DFT results

formula & symmetry & theory & shear elastic modulus [GPa] & Young's modulus [GPa] & expt. \\
\hline
Ni4Nb2O9 & Pnna & r2SCAN+U & 78 & 206 & - \\
Cu$_2$ZnGeO$_4$ & P2/m & r²SCAN & 59 & 159 & - \\
RuSbAs & Pmn2$_1$ & r2SCAN+rVV10 & 102 & 249 & - \\
LiCuO$_2$ & C2/m & r²SCAN & 49 & 125 & - \\
Li$_{16}$Cu$_5$Al$_{11}$ & I$\bar{4}$3m & r²SCAN & 43 & 102 & - \\
barium hexafluorostannate & R$\bar{3}$ & r²SCAN & 26 & 66 & - \\
CrO3 & Pnma & r2SCAN+rVV10 & 25 & 56 & - \\
CsNaCaI$_3$Br & Pmc2$_1$ & r²SCAN & 8 & 20 & - \\
SbNOF6 & P1 & r2SCAN+rVV10 & 10 & 26 & - \\
TiMo$_2$C$_3$ & P$\bar{6}$m2 & r²SCAN & 231 & 562 & - \\
BNH & Cm & r2SCAN+rVV10 & 27 & 68 & - \\
VMoO$_5$F & P$\bar{1}$ & r2SCAN+U & 37 & 82 & - \\
Li$_5$Sc$_4$TaIr$_4$HgSn$_5$ & I$\bar{4}$ & r²SCAN & 65 & 165 & - \\
Mn$_2$Fe$_3$Co$_3$ & Pmmm & r²SCAN & 85 & 217 & - \\
NiZn$_2$ & Cmmm & r²SCAN & 51 & 136 & - \\
AcP & P63/mmc & r²SCAN & 41 & 103 & - \\
NaGeTe2 & P2/c & r2SCAN+rVV10 & 12 & 31 & - \\
spinel zinc gallium oxide & - & r²SCAN & 87 & 228 & Young's modulus = 227 GPa (polycrystal) \\
TaVO$_5$ & Cc & r2SCAN+U & 73 & 183 & - \\
AgZnGeTe$_3$ & P2$_1$/c & r²SCAN & 12 & 32 & - \\
Li$_2$Ti$_5$N$_7$ & C2/m & r²SCAN & 175 & 420 & - \\
ordered Ge$_{0.125}$Si$_{0.875}$ & P$\bar{4}$3m & r²SCAN & 67 & 163 & - \\
CaLu$_2$O$_4$ & Pnma & r²SCAN & 75 & 187 & - \\
PbGe$_2$Te$_3$ & P3m1 & r2SCAN+rVV10 & 22 & 55 & - \\